First-principles data

Q: What does GGA-PBE give for FeB-type YPt?
A: The lattice constant a is 7.065 Å, the b-axis lattice constant is 4.529 Å and the unit-cell parameter c is 5.585 Å.

Q: What does rev-vdW-DF2 give for MoBr3 (Pmmn)?
A: The lattice constant a is 6.021 Å, the b-axis lattice constant is 11.408 Å and the unit-cell parameter c is 6.600 Å.
Measurements on it find a = 6.077, b = 11.442, c = 6.605 Å (X-ray diffraction, on the paper's own axes).

Q: What does MS2 give for BiVO2(SeO3)2 (P21/c)?
A: The lattice constant a is 6.847 Å, the b-axis lattice constant is 7.122 Å, the unit-cell parameter c is 27.297 Å and the β is 90.21 °.

Task: estimate the optB86b-vdW result for La5Ge3 (P63/mcm).
Answer: lattice constant a 8.963 Å and unit-cell parameter c 6.820 Å
When it is measured, a = 8.96, c = 6.8 Å (hexagonal).

Q: What does r2SCANh give for weissbergite (TlSbS2) (P-1)?
A: The lattice constant a is 6.257 Å, the b-axis lattice constant is 6.466 Å, the unit-cell parameter c is 11.845 Å, the angle between the b and c axes is 101.04 °, the β is 97.61 ° and the γ is 104.01 °.
Experimentally, it has a = 6.123, b = 6.293, c = 11.838 Å (on the paper's own axes).

Task: estimate the PBE0 result for Fe2(SeO3)3 (P63/m).
Answer: lattice constant a 8.038 Å and unit-cell parameter c 7.369 Å
When Fe2(SeO3)3 (P63/m) is measured, a = 7.872, c = 7.326 Å (293 K, diffraction).

Q: What does HSE06+D3 give for beta-HfB2O5?
A: The lattice constant a is 4.360 Å, the b-axis lattice constant is 6.865 Å, the unit-cell parameter c is 8.912 Å and the β is 90.79 °.
In the lab, it shows a = 4.384, b = 6.905, c = 8.973 Å (X-ray diffraction, on the paper's own axes).

Task: estimate the MS2 result for Cs3Bi2Br9 (P-3m1).
Answer: lattice constant a 8.047 Å and unit-cell parameter c 9.938 Å
As measured, it has a = 7.972, c = 9.867 Å (diffraction).

Q: What does DFT-LDA give for Cd4As2Br3 (Pa-3)?
A: The lattice constant a is 12.418 Å.
As measured, it has a = 12.625 Å (150 K, diffraction).

Task: estimate the vdW-DF3-opt2 result for α-WB.
Answer: lattice constant a 3.133 Å and unit-cell parameter c 16.922 Å
As measured, it has a = 3.097, c = 16.957 Å (B_g (MoB type)).

Q: What does LAK give for Heusler Co2VGa?
A: The lattice constant a is 5.844 Å.
In the lab, it shows a = 5.783 Å (L2_1 cubic full Heusler, 300 K, powder XRD).

Task: estimate the rev-vdW-DF2 result for cubic Laves phase LaPt2.
Answer: lattice constant a 7.811 Å
As measured, it has a = 7.776 Å (C15).

Task: estimate the PBE0 result for KH3Se2O6 (Pbcn).
Answer: lattice constant a 16.446 Å, b-axis lattice constant 6.464 Å and unit-cell parameter c 6.471 Å

Q: What does HSE06+D3 give for alpha-MgH2 (P42/mnm)?
A: The lattice constant a is 4.404 Å and the unit-cell parameter c is 2.968 Å.
As measured, it has a = 4.503, c = 3.012 Å (α, rutile type).

Q: What does HSE06+D3 give for Ag8GeS6 (Pna21)?
A: The lattice constant a is 14.967 Å, the b-axis lattice constant is 7.348 Å and the unit-cell parameter c is 10.432 Å.
Experimentally, it has a = 15.147, b = 7.47, c = 10.585 Å (298 K, powder XRD, on the paper's own axes).

Task: estimate the r2SCAN+D4 result for NaBH4 (P42/nmc).
Answer: lattice constant a 4.276 Å and unit-cell parameter c 5.790 Å
Experimentally, it has a = 4.332, c = 5.869 Å (10 K, neutron powder diffraction).